{"formula": "TiO2(B)", "sg": "C2/m", "case": "(001) surface, 12.5 Å film", "xc": "DFT-PBEsol", "ionization energy [eV]": 7.0, "experiment": "TiO2 (P42/mnm): ionisation energy 7.36 eV (single crystal, (001) face, photoelectron spectroscopy)"}
{"formula": "monoclinic Hf4Se3S5", "sg": "Cm, #8", "case": "two-dimensional (2D) nanosheet, thickness 1 layer", "xc": "r²SCAN+rVV10", "ionization energy [eV]": 6.2}
{"formula": "zincblende copper monochloride", "sg": "F-43m, #216", "case": "(1 1 0) facet, 9.4 Å thick", "xc": "r²SCAN+D3(BJ)", "ionization energy [eV]": 5.4}
{"formula": "galena (lead sulphide)", "sg": "Fm-3m, #225", "case": "(1 1 0) facet, 18.8 Å thick", "xc": "optB86b-vdW", "ionization energy [eV]": 4.3, "experiment": "PbS (Fm-3m): ionisation energy 5 eV (photoemission threshold)"}
{"formula": "alpha-quartz SiO2", "sg": "P3121", "case": "(0001) surface, 7.4 Å film", "xc": "PBE0@PBE", "ionization energy [eV]": 10.2, "experiment": "SiO2 (amorphous): ionisation energy 9.4 eV"}
{"formula": "CuPt-ordered InGaSb2", "case": "(11-20) facet, 9.1 Å thick", "xc": "DFT-PBE", "ionization energy [eV]": 4.6}
{"formula": "orthorhombic Ta2O5 (tantalum(V) oxide)", "sg": "Cmmm, #65", "case": "(1 1 0) facet, 3.7 Å thick", "xc": "PBE0@PBE", "ionization energy [eV]": 8.4}
{"formula": "NaLiSiH6", "sg": "F-43m", "case": "(110) surface, 5.0 Å film", "xc": "DFT-PBE", "ionization energy [eV]": 4.9}
{"formula": "monoclinic CdBiS2Br", "sg": "C2/m, #12", "case": "(1 1 0) facet, 7.8 Å thick", "xc": "DFT (LDA)", "ionization energy [eV]": 6.4}
{"formula": "monoclinic Si4C3Ge", "sg": "Cm, #8", "case": "(0 1 0) facet, 8.0 Å thick", "xc": "revPBE", "ionization energy [eV]": 4.6}
{"formula": "orthorhombic RbTlTe", "sg": "Pnma, #62", "case": "(0 1 0) facet, 10.2 Å thick", "xc": "BLYP+D3(BJ)", "ionization energy [eV]": 3.2}
{"formula": "w-BN", "sg": "P63mc", "case": "(10-10) surface, 8.8 Å film", "xc": "DFT-PBE", "ionization energy [eV]": 6.3}
{"formula": "α-germanium(II) selenide", "sg": "Pnma, #62", "case": "two-dimensional (2D) nanosheet, 3L", "xc": "rev-vdW-DF2", "ionization energy [eV]": 4.7, "experiment": "GeSe (orthorhombic layered, Pnma): ionisation energy 5.48 eV (XPS)"}
{"formula": "zincblende aluminum monophosphide", "case": "(1 1 0) facet, 7.7 Å thick", "xc": "revPBE+D3(BJ)", "ionization energy [eV]": 5.8}
{"formula": "tetragonal YPaO4", "sg": "I4_1/amd, #141", "case": "(1 1 0) facet, 7.5 Å thick", "xc": "optB86b-vdW", "ionization energy [eV]": 5.1}
{"formula": "monoclinic Mo2SeS3", "sg": "Cm, #8", "case": "two-dimensional (2D) nanosheet, 2L", "xc": "DFT (LDA)", "remark": "doubtful", "ionization energy [eV]": 5.4}
{"formula": "rhombohedral InAlAsSb", "sg": "R3m, #160", "case": "(11-20) facet, 3.9 Å thick", "xc": "DFT-PBEsol", "ionization energy [eV]": 4.9}
{"formula": "rhombohedral BeGeAs2", "sg": "R3m, #160", "case": "(11-20) facet, 7.6 Å thick", "xc": "PBE+D3(BJ)", "ionization energy [eV]": 4.9}
{"formula": "orthorhombic PbHfO3 (lead hafnium oxide)", "sg": "Pnma, #62", "case": "(0 0 1) facet, 5.8 Å thick", "xc": "DFT (LDA)", "ionization energy [eV]": 5.6}
{"formula": "zincblende SnGe", "case": "(1 1 0) facet, slab thickness 4.4 Å, H-passivated", "xc": "DFT-PBE", "ionization energy [eV]": 4.9}
{"formula": "rhombohedral In2NAs", "sg": "R3m, #160", "case": "(11-20) facet, 5.8 Å thick", "xc": "DFT (LDA)", "ionization energy [eV]": 5.0}
{"formula": "rhombohedral SnGeSTe", "sg": "R3m, #160", "case": "(11-20) facet, 4.2 Å thick", "xc": "DFT-PBEsol", "ionization energy [eV]": 4.8}
{"formula": "rhombohedral Mg2Cd2HgS5", "sg": "R3m, #160", "case": "(11-20) facet, 6.1 Å thick", "xc": "DFT-PBEsol", "ionization energy [eV]": 5.9}
{"formula": "tetragonal BSbO4", "sg": "I-4, #82", "case": "(1 0 0) facet, 9.6 Å thick", "xc": "rSCAN", "ionization energy [eV]": 7.0}